Simulation summary

LDA run on ScCl3 (R-3, No. 148), +1.5% biaxial strain parallel to (0001) finished: atomic volume = 24.0 Å³/atom [lab value: unstrained ScCl3 (R-3): volume = 26.11 Å³/atom (293 K, diffraction)]
PBE run on NaLaSn2O6 (P4/mmm, No. 123) (remark: doubtful: it includes the strain energy of another functional's geometry) finished: ΔHf = -2.07 eV per atom
LDA run on AuZr2 (I4/mmm, No. 139) (remark: doubtful) finished: density of electronic states g(E) within roughly 0.2 eV on either side of the Fermi level = 0.524 states/eV per atom, ⟨vF⟩ = 4.474 10⁵ m/s
CHGNet 0.3.0 (machine-learned potential) run on CoNi3Si8 (Cmmm), +2% uniaxial strain along [001] finished: energy relative to the unstrained structure = 0.433 meV/atom, tension-positive uniaxial stress = 0.357 GPa
LDA run on zinc-blende HgTe finished: bulk elastic modulus = 48 GPa [lab value: bulk modulus = 43 GPa (zincblende)]
r²SCAN run on VReS4, ultrathin sheet finished: mean NN distance = 2.346 angstrom, distance between the outermost atomic planes = 3.036 angstrom, a = 3.123 angstrom, unit cell dimension b = 5.430 angstrom, ⟨dNN⟩ (V site, 6-fold coordination) = 2.344 angstrom
PET-OMat-S (machine-learned potential) run on Si5Ge3Sn2 (R3m, No. 160), +1.5% biaxial strain parallel to (0001) finished: atomic volume = 24.8 Å³/atom
LDA run on β-NiAl finished: atomic volume = 11.4 Å³/atom [lab value: volume = 11.96 Å³/atom (diffraction)]